Compound	Symmetry	Case	measured	Method	Remark	Result
KAlF4	I-4m2	-	KAlF4 (P4/mbm): volume 13.05 Å³/atom (diffraction)	PBE	-	average volume per atom 16.6 Å^3/atom
(001)-oriented rock-salt lead selenide surface	-	film 12.5 angstroms in thickness	-	r²SCAN	-	specific surface energy 0.21 J/m²
AlGa3O6	Cm	-	-	MACE-MPA-0 (machine-learned potential)	-	average volume per atom 10.5 Å^3/atom
TiW<sub>3</sub>Te<sub>6</sub>S<sub>2</sub>	-	2D form	-	PBEsol	doubtful	work function 4.77 eV
Al2PAs	R3m	(11-20) surface, 9.9 Å film	-	LDA	-	ionisation energy 5.66 eV
(100)-oriented MgZn<sub>2</sub>O<sub>3</sub> surface	C2	film 4.8 angstroms in thickness	-	PBE	-	EA 3.44 eV
WMoS<sub>2</sub>Se<sub>2</sub>	P-3m1	Nb replacing W (Nb<sub>W</sub>), substituted fraction x = 1/6	-	r2SCAN+D3(BJ)	doubtful	M<sub>tot</sub> per cell 0.274 μ_B; highest spin magnetic moment among all atomic sites 0.059 μ_B
TlInBi<sub>2</sub>	Pmma	-	-	RPBE	-	near-Fermi-level density of states (DOS, window half-width ≈ 0.4 eV) 0.479 states/eV per atom
GaAl<sub>3</sub>As<sub>4</sub>	Amm2	-	Ga0.25Al0.75As (alloy, F-43m): band gap 2.0 eV (300 K, indirect, Schottky barrier photoresponse)	HSE06@PBE	-	calculated energy band gap 1.89 eV
Hf<sub>2</sub>SSe<sub>3</sub>	P3m1	Br replacing S (Br<sub>S</sub>), substituted fraction x = 1/4	-	SevenNet-l3i5+D3(BJ) (machine-learned potential)	-	substitution energy 0.10 eV
(100)-oriented TiMo surface	Cmmm	film 11.1 angstroms in thickness	-	LDA	-	near-Fermi-level density of states (DOS, window half-width ≈ 0.2 eV) 1.376 states/eV per atom
AlIn<sub>3</sub>Ga<sub>4</sub>As<sub>8</sub>	R3m	-	-	PBEsol	-	average volume per atom 24.8 Å^3/atom
(10-10)-oriented chromium gallium carbide MAX phase surface	-	film 9.8 angstroms in thickness	-	PBEsol	-	specific surface energy 2.86 J/m²
NaBi3	P63/mmc	neutral Na vacancy, 24-atom cell	-	PBEsol	-	near-Fermi-level density of states (DOS, window half-width ≈ 0.4 eV) 0.414 states/eV per atom
NaSb<sub>3</sub>F<sub>10</sub>	P6<sub>3</sub>	neutral vacant F site (Va<sub>F</sub>) (site 2 of 4), 28-atom host supercell, chemical potentials taken from the elemental phases	-	r2SCAN+D3(BJ)-ATM	doubtful: it includes the strain energy of another functional's geometry	formation enthalpy 4.93 eV
TaMn2Al	Fm-3m	(110) surface, 6.3 Å film	-	SevenNet-l3i5 (machine-learned potential)	-	specific surface energy 2.04 J/m²